First-principles data

When Ge3N16Si9 (P1) is calculated with PET-OMat-S (machine-learned potential) (remark: without LO-TO splitting), the maximum zone-center phonon frequency (no LO-TO splitting) is 997 cm⁻¹. We ran PBEsol on AsBGaSb (P3m1) (remark: without LO-TO splitting) and found that its maximum zone-center phonon frequency (no LO-TO splitting) is 706 cm⁻¹. We ran SevenNet-0 (machine-learned potential) on AuInMn3O8 (Cm) (remark: without LO-TO splitting) and found that its maximum zone-center phonon frequency (no LO-TO splitting) is 560 cm⁻¹. When ferroelectric orthorhombic O2Zr (biaxially strained by -1% in the (001) plane) is calculated with PET-OMAD-S (machine-learned potential) (remark: without LO-TO splitting), the maximum zone-center phonon frequency (no LO-TO splitting) is 714 cm⁻¹. In experiments on unstrained O2Zr (monoclinic, P21/c), the highest zone-centre phonon is 757 cm⁻¹ (highest Raman-active mode, Raman spectroscopy). We ran PBEsol on B1 HLi (uniaxial [111] strain of +0.8%) (remark: without LO-TO splitting) and found that its maximum zone-center phonon frequency (no LO-TO splitting) is 622 cm⁻¹. Experimentally, unstrained HLi (Fm-3m) has a highest zone-centre phonon of 592.4 cm⁻¹. We ran LDA on AlNi (R-3m) (biaxially strained by +0.8% in the (0001) plane) (remark: without LO-TO splitting) and found that its maximum zone-center phonon frequency (no LO-TO splitting) is 368 cm⁻¹. We ran PBEsol on rock-salt ClCs (+2% biaxial (001) strain at constant perpendicular cell length) (remark: without LO-TO splitting) and found that its maximum zone-center phonon frequency (no LO-TO splitting) is 100 cm⁻¹. In the lab, ClCs (Pm-3m) shows a highest zone-centre phonon of 101 cm⁻¹ (film, far-infrared transmission). We ran PBEsol on CNZr2 (P4/mmm) (uniaxial [001] strain of -1.5%) (remark: without LO-TO splitting) and found that its maximum zone-center phonon frequency (no LO-TO splitting) is 556 cm⁻¹.